Relaxed structures from a DFT study of interstitial Ar in GeO2 (P42/mnm)

They can include metastable forms and reference structures, such as a clean host or a free molecule. Learned potentials proposed many of the starting structures, and made any amorphous part.

A periodic cell (ArGe32O64, charge +1, atomic moments summing to 1 μB), relaxed in r2SCAN with forces of up to 0.26 eV/Å left:
97
Lattice="0 8.8233 -5.7402 8.8233 0 -5.7402 -8.8233 0 -5.7402" pbc="T T T"
O 0.874 7.958 -15.795
Ge 0.021 8.822 -14.367
O -1.357 7.508 -14.349
O 0.869 3.554 -12.903
O -0.862 5.264 -12.945
Ge -2.213 6.63 -12.917
Ge 2.234 6.651 -12.916
O -3.546 8.004 -12.92
O 0.887 7.956 -12.939
O 5.295 8.057 -12.944
Ge 0.014 0.014 -11.478
O 1.336 1.35 -11.476
O -1.327 3.074 -11.485
O 2.985 3.083 -11.506
Ge -4.393 4.416 -11.479
Ge 0.004 4.431 -11.477
Ge 4.256 4.434 -11.513
O -3.06 5.773 -11.484
O 1.36 5.772 -11.49
O 5.504 6.06 -11.522
O -5.722 7.497 -11.477
O -1.321 7.454 -11.492
O 3.083 7.502 -11.484
O 7.468 7.505 -11.486
Ge 0.036 8.791 -11.51
O 0.893 7.956 -10.052
O -0.872 0.85 -10.049
Ge -2.193 2.22 -10.049
Ge 2.185 2.214 -10.045
O 4.933 3.317 -10.031
O -3.529 3.566 -10.046
O 0.856 3.574 -10.043
O -5.241 5.273 -10.043
O -0.86 5.281 -10.045
O 3.517 5.283 -10.034
Ge -6.568 6.632 -10.045
Ge -2.195 6.626 -10.047
Ge 2.203 6.64 -10.048
Ge 6.51 6.876 -10.042
O -3.517 7.994 -10.048
O 5.25 8.135 -10.032
Ge -4.435 0.076 -8.585
O 1.34 1.345 -8.619
O -3.078 1.409 -8.595
O -5.733 3.057 -8.599
O -1.325 3.072 -8.612
O 3.015 3.079 -8.598
Ge -8.721 4.425 -8.58
Ge -4.385 4.407 -8.611
Ge -0.003 4.438 -8.611
Ge 4.338 4.417 -8.585
O -7.396 5.764 -8.596
O -3.063 5.773 -8.61
O 1.344 5.79 -8.599
O 5.696 5.857 -8.627
O -1.31 7.438 -8.593
O -5.727 7.501 -8.617
O 3.086 7.503 -8.618
Ge 0.044 8.773 -8.587
O -0.859 0.791 -7.205
O -5.28 0.884 -7.151
O 3.546 0.889 -7.2
Ge -6.64 2.197 -7.185
Ge -2.151 2.197 -7.18
Ge 2.202 2.196 -7.178
Ge 6.648 2.216 -7.178
O 0.915 3.575 -7.218
O 5.299 3.583 -7.204
O -5.303 5.268 -7.217
O 3.568 5.29 -7.166
Ge -2.24 6.649 -7.178
Ge 2.253 6.649 -7.185
O 0.889 7.961 -7.151
O -3.503 3.614 -7.106
O -0.882 5.233 -7.104
Ge 4.394 0.06 -5.772
O -3.036 1.336 -5.753
O 5.754 1.393 -5.753
O -1.081 2.791 -5.781
O 3.074 3.074 -5.751
Ge 0.188 4.412 -5.774
O 1.458 5.759 -5.766
Ge -4.401 0.007 -5.737
O 1.351 1.346 -5.745
Ar -2.175 4.441 -4.657
O -0.823 0.718 -4.292
O -5.26 0.886 -4.314
O 3.54 0.892 -4.312
Ge -2.09 1.981 -4.308
Ge 2.231 2.205 -4.308
O 0.918 3.559 -4.294
O -0.465 5.538 -4.285
Ge -4.408 0.024 -2.886
O -3.033 1.341 -2.868
O 1.348 1.343 -2.877
O -1.266 2.993 -2.889
O -0.844 0.842 -1.44

A periodic cell (ArGe32O64, charge +2), relaxed in r2SCAN with forces of up to 0.18 eV/Å left:
97
Lattice="0 8.8233 -5.7402 8.8233 0 -5.7402 -8.8233 0 -5.7402" pbc="T T T"
O 0.665 7.872 -15.797
O -1.357 7.47 -14.363
O -0.884 5.278 -12.959
O -3.497 7.967 -12.978
O 0.892 8.03 -12.981
O 0.872 3.616 -12.935
Ge -2.208 6.596 -12.931
Ge 2.225 6.612 -12.922
O 5.322 7.966 -12.871
Ge -4.26 8.766 -11.55
O 1.162 1.551 -11.495
O -1.335 3.066 -11.497
O 3.056 3.064 -11.482
Ge 4.413 4.422 -11.476
Ge -0.049 4.475 -11.525
O -3.081 5.761 -11.497
O 1.306 5.815 -11.507
O 5.74 5.764 -11.478
O -5.575 7.276 -11.496
O -1.331 7.46 -11.504
O 3.078 7.465 -11.493
Ge 0.012 8.816 -11.478
O -0.925 0.857 -10.053
Ge -2.226 2.224 -10.054
Ge 2.051 2.517 -10.051
O -3.51 3.543 -10.055
O 5.266 3.549 -10.055
O 0.808 3.746 -10.052
O -5.222 5.078 -10.053
O 3.509 5.247 -10.054
O -0.905 5.283 -10.054
Ge -6.463 6.307 -10.055
Ge -2.189 6.603 -10.053
Ge 2.199 6.623 -10.055
Ge 6.59 6.617 -10.052
O -3.49 7.971 -10.052
O 0.88 7.978 -10.054
O 5.271 7.985 -10.053
Ge -0.152 0.06 -8.556
O -3.087 1.369 -8.603
O 1.171 1.54 -8.613
O -5.721 3.009 -8.6
O -1.335 3.067 -8.611
O 3.058 3.063 -8.625
Ge -4.364 4.348 -8.582
Ge 4.414 4.421 -8.632
Ge -0.05 4.477 -8.581
O -7.472 5.764 -8.626
O -3.08 5.759 -8.611
O 1.306 5.818 -8.6
O 5.74 5.762 -8.628
O -5.587 7.285 -8.614
O -1.329 7.458 -8.603
O 3.077 7.465 -8.615
Ge -4.267 8.768 -8.557
Ge 0.014 8.814 -8.63
O 3.514 0.796 -7.24
Ge -6.643 2.216 -7.185
Ge -2.206 2.231 -7.177
Ge 2.182 2.215 -7.182
Ge 6.615 2.231 -7.191
O 5.293 3.549 -7.22
O 0.871 3.614 -7.173
O -5.286 5.213 -7.175
O 3.536 5.21 -7.196
Ge -2.21 6.596 -7.178
Ge 2.227 6.611 -7.184
O -5.311 0.794 -7.124
O -0.915 0.861 -7.13
O -3.531 3.549 -7.147
O -0.884 5.278 -7.147
O 0.894 8.033 -7.123
Ge 8.664 0.062 -5.812
O 1.329 1.362 -5.753
O 5.738 1.366 -5.764
O 3.101 3.011 -5.766
Ge 4.458 4.351 -5.787
Ge 4.394 0.011 -5.737
O -3.055 1.357 -5.745
O -1.332 3.063 -5.738
Ge -0.006 4.404 -5.735
O 1.352 5.763 -5.742
O -1.363 7.47 -5.746
Ar -6.626 -0.001 -4.323
O -0.864 0.841 -4.313
O 3.528 0.848 -4.313
O -5.092 0.952 -4.318
Ge -2.183 2.21 -4.312
Ge 2.209 2.203 -4.314
O 0.899 3.58 -4.312
O -0.858 5.279 -4.314
Ge 4.394 0.011 -2.888
O -3.06 1.358 -2.882
O 1.33 1.361 -2.875
O -1.333 3.064 -2.888
Ge -0.006 4.406 -2.891
O -0.918 0.86 -1.501

A periodic cell (ArGe32O64, charge +1, atomic moments summing to 1 μB), relaxed in r2SCAN with forces of up to 0.33 eV/Å left:
97
Lattice="0 8.8233 -5.7402 8.8233 0 -5.7402 -8.8233 0 -5.7402" pbc="T T T"
O 0.572 7.708 -15.746
O 1.355 5.718 -14.308
O -1.427 7.488 -14.322
Ge -0.022 8.78 -14.347
O 0.863 3.62 -12.928
O -0.876 5.289 -12.908
Ge -2.22 6.61 -12.899
Ge 2.219 6.635 -12.916
O 5.219 7.942 -12.933
O -3.534 7.989 -12.917
O 0.855 7.958 -12.914
O 1.096 1.712 -11.495
O -1.331 3.068 -11.472
O 3.067 3.112 -11.491
Ge -0.005 4.449 -11.48
Ge 4.421 4.426 -11.478
O 5.733 5.739 -11.474
O -3.086 5.76 -11.473
O 1.353 5.779 -11.483
O -5.508 7.108 -11.499
O 7.32 7.447 -11.494
O -1.366 7.5 -11.478
O 3.063 7.489 -11.481
Ge 8.579 8.714 -11.48
Ar -6.615 8.819 -11.137
O -0.884 0.841 -10.036
Ge -2.211 2.209 -10.049
Ge 2.215 2.376 -10.009
O -3.545 3.533 -10.05
O 5.284 3.549 -10.04
O 0.868 3.65 -10.02
O -5.285 5.176 -10.019
O -0.871 5.294 -10.049
O 3.551 5.269 -10.036
Ge -6.632 6.447 -10.011
Ge -2.205 6.617 -10.05
Ge 2.211 6.627 -10.048
Ge 6.57 6.592 -10.015
O -3.534 7.987 -10.037
O 0.856 7.961 -10.041
O 5.236 7.953 -10.033
O 1.392 1.312 -8.679
O -5.809 7.513 -8.681
Ge -4.412 0.021 -8.608
Ge 4.429 0.046 -8.608
O -3.039 1.355 -8.606
O -5.75 3.063 -8.621
O -1.333 3.083 -8.634
O 3.052 3.11 -8.567
O 7.496 3.081 -8.587
Ge -4.394 4.378 -8.601
Ge -0.022 4.447 -8.601
Ge 4.431 4.397 -8.608
Ge 8.8 4.429 -8.608
O -3.084 5.743 -8.636
O 5.734 5.746 -8.587
O 1.335 5.763 -8.622
O -1.377 7.473 -8.607
O 3.047 7.492 -8.581
Ge -0.004 8.806 -8.608
O -5.186 0.933 -7.158
O -0.812 0.884 -7.192
O 3.552 0.869 -7.175
Ge -2.144 2.241 -7.2
Ge 2.188 2.192 -7.176
Ge 6.628 2.217 -7.158
Ge -6.624 2.295 -7.203
O -3.537 3.547 -7.168
O 0.838 3.542 -7.186
O 5.283 3.538 -7.167
O 3.543 5.205 -7.189
O -5.254 5.285 -7.187
O -0.878 5.28 -7.169
Ge 2.206 6.531 -7.204
Ge -2.272 6.585 -7.201
O 0.77 7.895 -7.158
O -2.912 1.38 -5.754
O 1.339 5.715 -5.752
Ge 0.001 0.001 -5.737
Ge 4.407 0.003 -5.738
Ge -4.17 0.116 -5.741
O 1.345 1.339 -5.74
O 5.772 1.327 -5.738
O 3.054 3.048 -5.742
O -1.326 3.088 -5.734
Ge -0.014 4.4 -5.737
Ge 4.412 4.378 -5.74
O -0.829 0.874 -4.293
O 3.552 0.866 -4.301
O -4.988 1.121 -4.265
Ge -2.163 2.235 -4.275
Ge 2.197 2.2 -4.306
O 0.857 3.558 -4.295
O -0.876 5.278 -4.3
O -2.989 1.338 -2.841
O 1.361 1.334 -2.84
O -0.882 0.839 -1.437

A periodic cell (ArGe78O156), relaxed in r2SCAN:
235
Lattice="0 13.235 2.8701 -13.235 0 2.8701 8.8233 4.4117 11.4803" pbc="T T T"
O -5.248 0.869 1.424
O -0.903 0.86 1.449
Ge -2.221 2.23 1.435
O -0.888 5.299 1.431
O -7.356 1.364 2.846
O 1.353 1.355 2.824
O -3.068 1.356 2.872
O -5.731 3.094 2.873
O -1.351 3.081 2.868
Ge -8.8 4.425 2.868
Ge -4.399 4.425 2.872
Ge -0.033 4.459 2.886
O -3.067 5.768 2.869
O 1.337 5.781 2.882
O -1.361 7.478 2.873
Ge -0.022 8.809 2.872
O -3.093 10.143 2.873
Ge -6.584 2.234 4.323
Ge -2.204 2.212 4.304
Ge 2.187 2.206 4.292
Ge -11.08 2.381 4.303
O -7.939 3.566 4.31
O -3.535 3.567 4.309
O 0.835 3.558 4.303
O -12.394 3.673 4.329
O -9.673 5.27 4.306
O -5.251 5.279 4.31
O -0.874 5.286 4.324
Ge -11.029 6.617 4.304
Ge -6.597 6.603 4.306
Ge -2.22 6.625 4.311
Ge 2.21 6.617 4.311
O -7.933 7.932 4.296
O -3.565 7.951 4.305
O 0.851 7.962 4.311
O -9.695 9.554 4.261
O -5.281 9.662 4.307
O -0.885 9.667 4.313
Ge -6.607 11.012 4.301
Ge -2.24 11.002 4.323
O -3.575 12.363 4.307
O -9.29 1.171 4.371
O 0.47 12.067 4.372
O -1.345 3.065 5.743
O 3.053 3.065 5.731
Ge -8.807 4.422 5.746
Ge -4.391 4.419 5.75
Ge -0.002 4.41 5.749
O -7.456 5.745 5.744
O 1.342 5.754 5.741
O -10.156 7.454 5.74
O -5.747 7.458 5.748
O -1.357 7.475 5.747
Ge -8.794 8.788 5.725
Ge -4.42 8.801 5.744
Ge -0.016 8.812 5.748
O -11.888 10.125 5.727
O -7.462 10.144 5.737
O -9.861 11.496 5.675
O -5.758 11.88 5.741
Ge -4.411 13.237 5.743
Ge -0.06 13.183 5.743
Ge -8.648 13.285 5.743
O -10.208 3.135 5.761
O -5.728 3.094 5.754
O -3.061 5.762 5.752
O 3.07 7.455 5.755
O -3.095 10.14 5.751
O 1.381 10.102 5.761
O -1.473 11.905 5.786
Ar -11.03 13.238 6.454
Ge -6.579 2.224 7.195
O -7.959 3.546 7.177
O 5.266 3.546 7.177
O -3.538 3.556 7.19
O 0.855 3.552 7.18
O -9.667 5.281 7.181
O -5.252 5.269 7.191
O -0.86 5.269 7.185
O 3.546 5.26 7.173
Ge -6.603 6.598 7.187
Ge -2.201 6.616 7.188
Ge 2.199 6.61 7.178
O -7.936 7.934 7.176
O 0.841 7.946 7.181
O -3.553 7.952 7.184
O -9.668 9.561 7.199
O -5.272 9.665 7.182
O -0.867 9.684 7.177
O 3.569 9.679 7.167
Ge -10.982 10.856 7.173
Ge -6.603 11.007 7.178
Ge -2.247 11.013 7.193
Ge 2.22 11.034 7.159
O -7.922 12.377 7.189
O -3.586 12.368 7.192
O 0.85 12.367 7.165
O -5.251 14.112 7.177
O -0.853 14.099 7.169
O -5.745 3.073 8.629
O -1.337 3.06 8.616
O 3.054 3.062 8.607
Ge -8.824 4.404 8.61
Ge -4.395 4.411 8.627
Ge 0 4.409 8.62
Ge 4.401 4.41 8.607
O -7.465 5.744 8.622
O -3.058 5.757 8.624
O 1.345 5.754 8.613
O 5.744 5.763 8.611
O -5.751 7.462 8.623
O -1.349 7.477 8.621
O 3.062 7.476 8.606
Ge -8.791 8.777 8.625
Ge -4.412 8.808 8.614
Ge -0.001 8.827 8.61
Ge 4.408 8.83 8.607
O -7.477 10.161 8.608
O -3.073 10.163 8.625
O 1.353 10.17 8.595
O -10.18 11.884 8.562
O -5.761 11.89 8.616
O -1.355 11.887 8.608
O 3.061 11.897 8.595
Ge -4.414 13.244 8.618
Ge -0.004 13.23 8.603
Ge -8.765 13.291 8.612
Ge 4.407 13.25 8.602
O -3.057 14.587 8.61
O 1.342 14.579 8.599
O -7.349 14.566 8.657
O 3.547 5.271 10.045
Ge 2.204 6.619 10.039
Ge 6.605 6.631 10.042
O 0.859 7.967 10.043
O 5.269 7.977 10.039
O -5.282 9.685 10.034
O -0.856 9.685 10.046
O 3.551 9.691 10.035
Ge -6.626 11.037 10.04
Ge -2.2 11.041 10.048
Ge 2.2 11.029 10.029
O -7.977 12.38 10.04
O -3.546 12.384 10.045
O 0.858 12.375 10.035
O 5.257 12.385 10.035
O -9.677 14.111 10.034
O -0.857 14.093 10.037
O 3.542 14.097 10.036
Ge -2.202 15.439 10.048
Ge 2.199 15.444 10.038
O -3.537 3.549 10.063
O 0.86 3.56 10.056
O -5.26 5.257 10.063
O -0.862 5.27 10.058
Ge -6.605 6.599 10.057
Ge -2.209 6.62 10.056
O -7.951 7.953 10.06
O -3.555 7.971 10.051
O -5.232 14.112 10.066
Ge -4.404 4.391 11.499
Ge 0.001 4.427 11.494
Ge 4.41 4.406 11.476
O -3.072 5.764 11.492
O 1.353 5.78 11.484
O 5.756 5.765 11.477
O -5.753 7.475 11.485
O -1.342 7.47 11.488
O 3.08 7.492 11.462
O 7.46 7.502 11.474
Ge 0.005 8.823 11.479
Ge 4.417 8.844 11.471
Ge -4.429 8.86 11.466
O -7.484 10.183 11.472
O -3.074 10.204 11.465
O 1.353 10.167 11.47
O 5.746 10.19 11.471
O -5.765 11.902 11.471
O -1.339 11.892 11.481
O 3.06 11.885 11.466
Ge -4.399 13.234 11.486
Ge 0 13.236 11.47
Ge 4.391 13.231 11.472
O -7.466 14.586 11.483
O -3.049 14.582 11.49
O 1.341 14.583 11.475
O 5.741 14.568 11.468
O -5.338 5.232 12.895
Ge -2.259 6.676 12.914
Ge 2.253 6.65 12.899
O 0.875 7.969 12.915
O 5.271 7.981 12.908
O -3.534 8.091 12.872
O -5.299 9.714 12.903
O -0.851 9.682 12.908
O 3.559 9.689 12.909
Ge -2.207 11.024 12.91
Ge 2.214 11.021 12.903
Ge 6.604 11.045 12.908
Ge -6.631 11.052 12.906
O -3.549 12.381 12.921
O 0.872 12.366 12.897
O 5.257 12.376 12.907
O -5.264 14.097 12.918
O -0.849 14.081 12.913
O 3.538 14.085 12.908
O 7.951 14.091 12.92
Ge -6.616 15.438 12.92
Ge -2.189 15.435 12.922
Ge 2.199 15.44 12.915
Ge 6.572 15.409 12.903
O 5.246 16.778 12.902
O -0.851 5.263 12.961
O -3.378 6.151 14.284
O -1.346 7.518 14.337
Ge -4.441 8.858 14.333
O -3.078 10.189 14.35
O 1.363 10.166 14.345
O -5.773 11.907 14.345
O -1.333 11.853 14.335
O 3.069 11.877 14.341
Ge 0.02 13.194 14.332
Ge 4.396 13.223 14.347
O 1.343 14.574 14.349
O 3.075 16.283 14.346
O 7.356 16.285 14.329
Ge -4.414 13.238 14.355
O -3.062 14.586 14.356
O -5.762 16.278 14.358
O -1.329 16.289 14.361
Ge 8.651 17.599 14.353
O -3.559 12.372 15.785
Ge -2.149 15.378 15.783
O -3.556 16.792 15.834
O 0.929 16.823 15.766

A periodic cell (ArGe78O156, charge +2), relaxed in r2SCAN with forces of up to 0.25 eV/Å left:
235
Lattice="0 13.235 2.8701 -13.235 0 2.8701 8.8233 4.4117 11.4803" pbc="T T T"
O -0.886 0.8 1.405
O -5.269 0.858 1.441
Ge -2.213 2.212 1.436
O -0.858 5.259 1.466
Ar -11.826 1.132 2.94
O -3.058 1.337 2.867
O -7.476 1.368 2.873
O 1.392 1.383 2.881
O -1.323 3.039 2.862
O -5.77 3.076 2.865
Ge -4.412 4.41 2.871
Ge 0.006 4.411 2.901
Ge -8.741 4.493 2.905
O -3.067 5.747 2.868
O -7.448 5.788 2.876
O 1.367 5.751 2.886
O -5.766 7.469 2.882
O -1.362 7.468 2.869
Ge -4.456 8.788 2.886
Ge -0.017 8.81 2.876
O -3.144 10.088 2.89
O -1.542 11.695 2.875
O -10.109 3.119 2.983
O -9.657 0.944 4.336
Ge -6.606 2.211 4.311
Ge -2.205 2.2 4.305
O -3.555 3.543 4.297
O 0.863 3.54 4.326
O -12.325 3.55 4.33
O -7.952 3.575 4.337
O -9.656 5.288 4.341
O -5.274 5.27 4.308
O -0.859 5.264 4.311
Ge -11.016 6.648 4.331
Ge -6.596 6.636 4.33
Ge -2.217 6.611 4.298
Ge 2.211 6.621 4.324
O -3.58 7.94 4.322
O -7.956 7.967 4.32
O 0.853 7.96 4.304
O -9.674 9.69 4.319
O -5.298 9.665 4.331
O -0.886 9.662 4.313
Ge -6.628 11.028 4.321
O -3.582 12.343 4.318
O 0.75 12.296 4.281
Ge 2.193 2.18 4.401
Ge -2.311 10.923 4.364
Ge -10.845 2.422 4.55
O -5.756 3.062 5.74
O -1.346 3.055 5.739
Ge -4.411 4.4 5.737
Ge 0 4.409 5.749
O -3.065 5.737 5.724
O 1.356 5.753 5.747
O -1.351 7.47 5.725
Ge 0 8.814 5.737
O -11.89 10.16 5.739
O 1.35 10.162 5.734
O -1.392 11.864 5.735
O -10.223 11.958 5.737
Ge -4.416 13.231 5.749
Ge -0.019 13.209 5.739
Ge -8.808 13.268 5.74
O 3.07 3.061 5.781
Ge -8.749 4.488 5.793
O -7.445 5.789 5.76
O -10.166 7.491 5.761
O -5.758 7.471 5.768
O 3.064 7.491 5.752
Ge -8.813 8.827 5.755
Ge -4.44 8.798 5.764
O -3.102 10.129 5.796
O -7.488 10.185 5.754
O -5.78 11.896 5.751
O -10.091 3.159 5.935
Ge -2.207 6.604 7.132
Ge -6.615 2.2 7.171
O -3.566 3.525 7.165
O 0.862 3.539 7.178
O 5.266 3.535 7.19
O -7.926 3.582 7.205
O -9.64 5.319 7.214
O -5.274 5.258 7.177
O -0.849 5.265 7.172
O 3.562 5.27 7.189
Ge -6.601 6.623 7.216
Ge 2.214 6.617 7.178
O -3.562 7.943 7.187
O -7.953 7.97 7.192
O 0.863 7.964 7.169
O -9.672 9.697 7.178
O -5.281 9.669 7.2
O -0.856 9.686 7.166
O 3.563 9.69 7.173
Ge -11.033 11.011 7.168
Ge -6.618 11.029 7.188
Ge -2.209 11.027 7.197
Ge 2.211 11.026 7.157
O -7.989 12.391 7.174
O -3.566 12.364 7.181
O 0.855 12.378 7.163
O -5.27 14.096 7.177
O -0.846 14.091 7.163
O -3.061 5.719 8.55
O -5.783 3.047 8.607
O -1.358 3.066 8.613
Ge -8.812 4.416 8.636
Ge -4.426 4.377 8.595
Ge 0.02 4.394 8.6
Ge 4.407 4.403 8.62
O -7.461 5.762 8.638
O 1.366 5.753 8.607
O 5.76 5.754 8.625
O -5.735 7.46 8.643
O -1.342 7.483 8.557
O 3.084 7.472 8.608
Ge -8.815 8.823 8.621
Ge -4.398 8.812 8.627
Ge 0.014 8.834 8.589
Ge 4.42 8.822 8.612
O -7.475 10.174 8.618
O -3.05 10.153 8.626
O 1.354 10.179 8.591
O -10.206 11.921 8.586
O -5.765 11.889 8.616
O -1.353 11.896 8.61
O 3.059 11.891 8.593
Ge -8.819 13.234 8.623
Ge -4.412 13.233 8.614
Ge -0.007 13.224 8.614
Ge 4.406 13.219 8.611
O -7.478 14.588 8.614
O -3.056 14.567 8.604
O 1.334 14.563 8.652
Ge -2.186 6.588 9.922
O -3.649 3.405 9.997
O -0.804 5.297 10.004
Ge 2.219 6.617 10.037
O 0.91 8 10.014
O -0.82 9.723 10.023
O 3.557 9.684 10.042
Ge 2.214 11.035 10.018
O -7.974 12.364 10.044
O -3.557 12.365 10.044
O 0.858 12.363 10.046
O 5.252 12.351 10.042
O -5.269 14.09 10.046
O -0.857 14.084 10.047
O 3.534 14.071 10.045
Ge -2.205 15.428 10.044
O 0.852 3.543 10.055
O -5.28 5.228 10.058
O 3.563 5.268 10.057
Ge -6.606 6.612 10.073
Ge 6.612 6.61 10.059
O -3.535 7.918 10.068
O -7.945 7.968 10.058
O 5.28 7.962 10.057
O -5.252 9.662 10.063
Ge -6.61 11.021 10.051
Ge -2.199 11.04 10.051
O -9.686 14.092 10.055
Ge 2.211 15.432 10.078
O -2.932 5.327 11.173
O -1.245 7.535 11.29
Ge -4.52 4.234 11.444
Ge 0.086 8.897 11.435
O 5.702 14.519 11.439
Ge -0.011 4.429 11.469
Ge 4.396 4.394 11.489
O 5.764 5.743 11.492
O 1.35 5.769 11.476
O 7.548 7.434 11.479
O -5.723 7.456 11.521
O 3.062 7.485 11.482
Ge -4.39 8.829 11.507
Ge 4.412 8.826 11.48
O -7.47 10.162 11.481
O -3.05 10.181 11.477
O 1.377 10.193 11.484
O 5.764 10.159 11.484
O -5.761 11.883 11.481
O -1.334 11.879 11.495
O 3.057 11.877 11.469
O 7.471 11.874 11.487
Ge -4.411 13.226 11.479
Ge 0.002 13.231 11.483
Ge 4.372 13.199 11.478
O -3.042 14.538 11.469
O -7.494 14.562 11.463
O 1.339 14.577 11.494
O 3.058 16.293 11.501
O -3.352 6.332 12.111
Ge -1.867 7.042 12.843
O -5.371 5.125 12.923
O -0.855 5.388 12.903
Ge 2.214 6.619 12.909
O 0.821 7.957 12.915
O 5.276 7.965 12.912
O -0.873 9.634 12.917
O -5.281 9.688 12.927
O 3.553 9.686 12.918
Ge -6.627 11.029 12.914
Ge -2.206 11.039 12.93
Ge 2.227 11.049 12.914
Ge 6.596 11.032 12.917
O -3.555 12.369 12.921
O 0.87 12.376 12.922
O 5.239 12.352 12.916
O -5.282 14.075 12.913
O -0.85 14.091 12.925
O 3.525 14.071 12.92
O 7.928 14.067 12.916
Ge 6.481 15.302 12.889
Ge -6.649 15.399 12.885
Ge -2.206 15.414 12.907
Ge 2.196 15.432 12.932
O 5.242 16.746 12.921
O -3.396 8.214 13.02
Ge 8.472 17.338 14.343
Ge -4.415 8.895 14.384
O -3.062 10.229 14.4
O -1.322 11.886 14.36
Ge -4.42 13.222 14.352
Ge 0.007 13.236 14.36
O -3.063 14.562 14.355
O 1.337 14.585 14.369
O -5.845 16.203 14.361
O -1.384 16.326 14.356
O 3.047 16.296 14.367
O -3.557 12.387 15.8
Ge -2.206 15.422 15.784
O -3.66 16.707 15.808
O 0.824 16.81 15.786
